MACE-MPA-0 (machine-learned potential) predicts that CSi<sub>3</sub> (#160) (+1.2% equibiaxial strain in (0001)) has a volume per atom of 14.9 Å³ per atom.
PET-OMAD-S (machine-learned potential) predicts that ordered Ni<sub>3</sub>Ge<sub>0.5</sub>Si<sub>0.5</sub> (#123) (+1% equibiaxial strain in (001)) has a volume per atom of 10.7 Å³ per atom.
PBEsol predicts that PdReS<sub>4</sub> (#74) has a volume per atom of 19.1 Å³ per atom.
MACE-MPA-0+D3(BJ) (machine-learned potential) gives ordered W<sub>0.25</sub>Mo<sub>0.75</sub>S<sub>2</sub> (#44) (-0.5% equibiaxial strain in (010)) a volume per atom of 17.7 Å³ per atom.
PET-OMAD-S (machine-learned potential) gives Ge3Si3N8 (Cc) (+2.4% biaxial strain in the (001) plane) a volume per atom of 11.8 Å³ per atom.
PET-MAD-S 1.6 (machine-learned potential) gives HfMgZr<sub>2</sub> (#25) (under an applied pressure of 6 GPa) a volume per atom of 20.8 Å³ per atom.
PET-OMat-S (machine-learned potential) gives AlO<sub>4</sub>Ru<sub>2</sub> (#227) a volume per atom of 10.7 Å³ per atom.
r²SCAN+rVV10 predicts that WHfS3Se (P3m1) has a volume per atom of 20.6 Å³ per atom.
LDA gives CdI2-type Br<sub>2</sub>Fe (-1% [11-20] uniaxial strain) a volume per atom of 22.1 Å³ per atom. When unstrained Br2Fe (P-3m1) is measured, the volume is 25.63 Å³/atom (293 K, diffraction).
PBE predicts that eta-Hf3N2 (R-3m) has a volume per atom of 14.0 Å³ per atom.
rev-vdW-DF2 predicts that HfGeTe4 (Cmc21) (+0.75% biaxial strain in the (010) plane) has a volume per atom of 30.5 Å³ per atom. Experiment gives unstrained HfGeTe4 (Cmc21) a volume of 29.03 Å³/atom (290 K, diffraction).
MACE-MPA-0+D3(BJ) (machine-learned potential) gives Cd<sub>3</sub>Mg<sub>3</sub>S<sub>8</sub>Zn<sub>2</sub> (#12) a volume per atom of 17.9 Å³ per atom.
PBE predicts that Na<sub>2</sub>Te (#194) (under an applied pressure of 0.5 GPa) has a volume per atom of 27.7 Å³ per atom. When Na2Te (Fm-3m) at ambient pressure is measured, the volume is 32.42 Å³/atom (diffraction).
PET-OMat-S (machine-learned potential) gives Ag2In2IClBr2 (P4mm) a volume per atom of 37.7 Å³ per atom.
r²SCAN gives Al<sub>2</sub>InN<sub>5</sub>Sc<sub>2</sub> (#166) a volume per atom of 10.4 Å³ per atom.
PBE predicts that Au<sub>3</sub>PdSn<sub>4</sub> (#10) (+2% [100] uniaxial strain) has a volume per atom of 23.1 Å³ per atom.
MACE-MPA-0+D3(BJ) (machine-learned potential) gives BC<sub>2</sub>N (#17) (+2% [001] uniaxial strain) a volume per atom of 6.0 Å³ per atom.
SCAN predicts that rock-salt CdO has a volume per atom of 13.0 Å³ per atom. Experiment gives it a volume of 12.94 Å³/atom (diffraction).
PET-MAD-S 1.6 (machine-learned potential) gives TaNbAsP (Imm2) (-2.4% biaxial strain in the (100) plane) a volume per atom of 16.2 Å³ per atom.
SevenNet-0 (machine-learned potential) predicts that Al<sub>6</sub>BaHfNi<sub>4</sub> (#191) (+2.4% equibiaxial strain in (0001)) has a volume per atom of 16.8 Å³ per atom.
PBEsol+D3(BJ) predicts that LiH (Fm-3m) (+1.6% uniaxial strain along [111]) has a volume per atom of 7.4 Å³ per atom. As measured, unstrained LiH (Fm-3m) has a volume of 8.16 Å³/atom (diffraction).
r²SCAN gives GeLiPb (#194) a volume per atom of 22.5 Å³ per atom.
PBE gives Be<sub>9</sub>Ga<sub>6</sub>Hf<sub>6</sub>Ni<sub>8</sub> (#225) a volume per atom of 12.6 Å³ per atom.
SevenNet-0 (machine-learned potential) gives SbTeTh (#129) a volume per atom of 30.2 Å³ per atom.
PET-OMAD-S (machine-learned potential) gives CaO<sub>6</sub>SrTa<sub>2</sub> (#44) (-2.4% equibiaxial strain in (001)) a volume per atom of 12.2 Å³ per atom.
PW91 gives rock-salt BrNa a volume per atom of 27.3 Å³ per atom. As measured, it has a volume of 26.65 Å³/atom (305 K, diffraction).
PBE gives FeSb<sub>2</sub> (#58) a volume per atom of 20.6 Å³ per atom. In the lab, FeSb2 (Pnnm) shows a volume of 20.32 Å³/atom (diffraction).
PBE predicts that Al<sub>3</sub>AsB<sub>2</sub>Sb<sub>4</sub> (#44) has a volume per atom of 24.1 Å³ per atom.
PBE+D3(BJ) gives V3S4Se2 (P-3m1) (+1.5% uniaxial strain along [11-20]) a volume per atom of 17.2 Å³ per atom.
PET-OMat-S (machine-learned potential) gives SbTe4 (P4/mcc) (+0.8% biaxial strain in the (001) plane) a volume per atom of 34.5 Å³ per atom.
PET-OMAD-S (machine-learned potential) gives CaPb<sub>2</sub>Ti<sub>2</sub> (#129) (under an applied pressure of 2 GPa) a volume per atom of 24.4 Å³ per atom.
PBE predicts that MgSeTe<sub>2</sub>Zn<sub>2</sub> (#156) has a volume per atom of 28.9 Å³ per atom.